First-principles data

| Formula | Symmetry | System | Theory | Calculated band gap [eV] | lab value |
|---|---|---|---|---|---|
| VRhSb (110) surface | F-43m | 6.4 Å thick film | HSE06 | 0.00 | - |
| cobalt diselenide (001) surface | Fd-3m | 4.8 Å thick film | LDA | 0.00 | bulk CoSe2 (phase not stated): band gap 0 eV (a metal, no gap) |
| Ti4CrGa3 | I4/mmm | - | SOGGA | 0.00 | - |
| Sb6SeTe8 | C2/m | - | r2SCAN+rVV10 | 0.20 | - |
| ordered Zr0.5Ti0.5Sb | P21 | - | r²SCAN | 0.00 | - |
| Al2NP | P1 | - | r2SCAN0 | 1.79 | - |
| scandium sesquitelluride (10-10) surface | R-3 | 8.1 Å thick film | HISS | 1.27 | - |
| SnSSe | F-43m | - | HISS | 1.74 | SnSSe (alloy, P-3m1): band gap 1.59 eV (nanostructure, diffuse reflectance) |
| InBiO2 (10-10) surface | P63/mmc | 14.5 Å thick film | HISS | 0.00 | - |
| Tl2PtCl6 | Fm-3m | (111) surface, 22.4 Å film | HSE12s | 3.17 | - |
| SrMg2As2 (11-20) surface | P-3m1 | 13.2 Å thick film | PBEsol | 1.21 | - |
| WMo2Ru3 (11-20) surface | P-6m2 | 6.9 Å thick film | LDA | 0.00 | - |
| ordered Hf0.5Ti1.5Ga | Pmc21 | - | HSE03 | 0.00 | - |
| YTaN2 | Pnma | - | HSE06 | 0.00 | - |
| ordered BaSr0.75Ca0.25Bi | I-42m | - | r²SCAN | 0.00 | - |
| Sc4GeO8 (100) surface | C2/m | 10.1 Å thick film | HISS | 6.54 | - |
| K2TlBr3 | Immm | (010) surface, 6.5 Å film | PBEsol | 3.89 | - |
| Mg4Pd3Au | R-3m | - | r²SCAN | 0.00 | - |
| InAl2N3 (010) surface | Cc | 4.9 Å thick film | LDA | 0.69 | - |
| CaAgF4 (001) surface | I41/a | 10.1 Å thick film | r²SCAN | 0.00 | - |
| ZnNbF6 | P312 | - | LDA | 0.00 | - |
| Nb2WMo2S10 | Cm | - | HSEsol | 0.00 | - |
| MoCo2Al (110) surface | P4/mmm | 3.8 Å thick film | HSE06 | 0.00 | - |
| Cd8O2Se5S | P1 | - | BEEF-vdW | 0.29 | - |